Q: What does r2SCAN+rVV10 give for monoclinic Cd30OSe6Te24 in No. 8 (no spin)?
A: The cell volume per atom is 32.9 Å^3/atom.

Task: estimate the r2SCAN+rVV10 result for LiHC2O2 in P-1.
Answer: shear modulus of elasticity 20 GPa and Young's modulus E 53 GPa

Task: estimate the r2SCAN result for 4H-BaMnO3.
Answer: elongation of the equilibrium morphology 1.26, Wulff shape flatness 1, Wulff area ratio A_{hkl}/A_total for the dominant form 48 %, average surface energy γ_avg of the Wulff particle 1.06 J m⁻², E_form (5 nm NP) -2.500 eV/atom and Wadell sphericity of the Wulff polyhedron 0.93

Q: What does r2SCAN+U give for rhombohedral In3O6V in No. 148 (remark: the magnetic order is undecided)?
A: The maximum atomic magnetic moment μ_max is 1.57 Bohr magnetons, the magnetic polarization J is 0.19 T and the energy by which FM order is favored over the best competing order is 0.0 meV per magnetic atom.

Q: What does GW (G0W0 from r2SCAN) give for MgSn7Nb8O28 in C2 (start: r²SCAN)?
A: The calculated band gap E_g is 3.70 eV.

Task: estimate the r2SCAN result for tetragonal K3NaSe8Sn3 in No. 125.
Answer: cell volume per atom 31.2 Å^3/atom

Task: estimate the r2SCAN+rVV10 result for hexagonal CsIn9Ir2 in No. 191.
Answer: relative area of the {0001} form in the equilibrium morphology 1.3 %

Task: estimate the r2SCAN+rVV10 result for orthorhombic CuHfRbTe3 in No. 63.
Answer: E_form -0.90 eV/atom

Q: What does PBEsol give for monoclinic FOTi in No. 14?
A: The bulk elastic modulus is 152 GPa.

Task: estimate the r2SCAN result for Dy2B4O9 in P-1.
Answer: cell volume per atom 9.1 Å^3/atom

Q: What does r2SCAN give for orthorhombic BCo3 in No. 62?
A: The E_form is -0.11 eV/atom.

Q: What does HSE06 give for cubic ordered InAs0.125P0.875 in No. 216?
A: The cell volume per atom is 26.0 Å^3/atom.

Task: estimate the r2SCAN+rVV10 result for orthorhombic Mg2S3Zn in No. 36.
Answer: average surface energy γ_avg of the Wulff particle 0.76 J m⁻², Wulff area ratio A_{hkl}/A_total for the dominant form 25 %, Wulff shape flatness 1.02 and E_form (5 nm NP) -1.281 eV/atom

Task: estimate the r2SCAN result for tetragonal Fe5Zn4 in No. 139.
Answer: calculated band gap E_g 0.00 eV

Q: What does HSE06 give for Sn2O3 in P21/c?
A: The calculated E_g^dir is 2.61 eV.

Q: What does r2SCAN give for rhombohedral AlCoFe3 in No. 166 (elements: metals)?
A: The minimum anti-site pair energy is -0.05 eV.

Task: estimate the LDA result for a trigonal AuNiSn2(11-20) slab in No. 164 (no spin).
Answer: surface formation energy 1.21 J m⁻²

Q: What does r2SCAN give for an α-NaS2Sb(001) slab?
A: The surface formation energy is 0.23 J m⁻².

Task: estimate the r2SCAN result for a cubic BHfRh3(210) slab in No. 221.
Answer: surface formation energy 2.39 J m⁻²

Task: estimate the r2SCAN result for CuCd2GaS4 in I-42m.
Answer: mass per unit volume 4.63 g cm⁻³, energy relative to competing phases 26 meV atom⁻¹ and cohesive energy per atom 3.32 eV/atom

Task: estimate the HSE06 with spin-orbit coupling where it matters, at 300 K result for α-AgGaO2 in R-3m.
Answer: n-type DOS effective mass m_d* at the HSE06 level 0.38 m0

Q: What does r2SCAN+rVV10 give for a neutral Sr vacancy in SrYPd2 in P4/mmm?
A: The vacancy-induced Δμ_tot is 0.00 Bohr magnetons.

Task: estimate the a hydrogen-like model (on r2SCAN+rVV10's band mass) result for copper in an interstitial position in trigonal GeInSe3 in No. 162 (remark: a hydrogen-like estimate).
Answer: DD-RSH-CAM donor transition level below the conduction band minimum 0.01 eV

Q: What does HSEsol give for monoclinic Cd8Mg8SSe12Te3 in No. 5?
A: The calculated band gap in the presence of spin-orbit coupling is 2.13 eV, the mass per unit volume is 4.60 g cm⁻³ and the energy relative to competing phases is 52 meV atom⁻¹.

Q: What does r2SCAN give for cubic Laves phase HfMo2?
A: The bulk elastic modulus is 205 GPa.

Task: estimate the HSE06 result for RbHgSbSe3 in P21/c.
Answer: calculated band gap E_g 1.79 eV
As measured, it has a band gap of 1.7 eV (powder, diffuse reflectance).

Task: estimate the MS2 result for monoclinic Mg2N3Nb in No. 15.
Answer: mass per unit volume 4.17 g cm⁻³

Q: What does r2SCAN give for cubic BMgO3Rb in No. 198?
A: The shear modulus of elasticity is 27 GPa and the Young's modulus E is 71 GPa.

Task: estimate the r2SCAN result for a hexagonal AgMgY(11-20) slab in No. 189.
Answer: surface formation energy 1.07 J m⁻²

Q: What does r2SCAN give for Cd3SeS2 in Cmc21?
A: The mass per unit volume is 5.02 g cm⁻³, the energy relative to competing phases is 2 meV atom⁻¹ and the cohesive energy per atom is 2.73 eV/atom.

Q: What does r2SCAN give for tetragonal O12Pb4TiZr3 in No. 107?
A: The mass per unit volume is 7.85 g cm⁻³, the energy relative to competing phases is 40 meV atom⁻¹ and the cohesive energy per atom is 6.01 eV/atom.

Task: estimate the r2SCAN result for interstitial He in Sc2Ti2N3 in C2/m.
Answer: binding energy (BE) of one additional He atom -2.38 eV, ΔV_rel(He_i) 3.1 Å³ and Δμ_tot of the cell upon incorporation of a single He atom 0.00 Bohr magnetons